DFT results

Formula & Symmetry & System & Theory & Theoretical band gap [eV] & experimental value \\
\hline
Hg2 S5 Se1 Zn4 & R3m, #160 & under biaxial strain of +1% in the (0001) plane & optB88-vdW & 0.47 & - \\
ordered Hf$_{0.5}$Ti$_{0.5}$S$_2$ & C2/c, #15 & - & SCAN+rVV10 & 0.66 & - \\
Ga3P2As & I-4m2 & -2% biaxial strain in the (001) plane & DFT-HSE06 & 1.94 & - \\
chalcopyrite CuBS$_2$ & - & uniaxial strain ∥ [110]: +1% & HISS & 3.19 & CuBS2 (I-42d): optical gap = 3.61 eV (at an unstated temperature, by diffuse reflectance, on a powder) \\
TiNiCuAl & P-6m2 & on the lattice of ZrNiCuAl & optB88-vdW & 0.00 & - \\
Zr3NbSi2C2 & P3m1 & - & DFT-HSE06 & 0.00 & - \\
RuCu2Ag & F-43m & - & HSEsol & 0.00 & - \\
Cs2MgH4 & I4/mmm & -1.2% biaxial strain in the (100) plane & GLLB-SC & 6.32 & - \\